Simulation summary

- TaWRu4Pt2 (space group C2/m): r2SCAN electrical resistivity at 300 K 18.8 uOhm cm
- Zn4Si3GeN8 (space group P1), at 6 GPa: r2SCAN calculated minimum vertical band gap 3.813 eV
- Ti2PdAl3 (space group R-3m): r2SCAN+D3(BJ) calculated band gap 0.00 eV
- ilmenite-type MgGeO3 (space group R-3), -3% biaxial strain in the (10-10) plane: ωB97X calculated band gap 11.50 eV [experiment: unstrained MgGeO3 (Pbca): optical gap 5.68 eV (polycrystal, 295 K, diffuse reflectance)]
- Na2CuAsSe4 (space group I-42m): v2-sregTM (remark: doubtful: the gap is so narrow that the bands may be inverted) hole effective mass (harmonic mean over directions) 1.563 m₀
- TiCu2Zn (space group Fm-3m): LDA C44 114.6 GPa, Poisson's ratio ν_H in the Hill approximation 0.333
- CdGaAlSSe3 (space group P1), +2% equibiaxial strain in (001): TM (remark: doubtful: the cell isn't fully relaxed) total energy per atom referenced to zero strain 1.715 meV/atom, mean in-plane normal stress in the tension-positive convention 0.586 GPa
- YSI (space group Pmmn): HSE06+D3 lowest optical phonon frequency at Γ (imaginary shown as negative) 36.72 cm⁻¹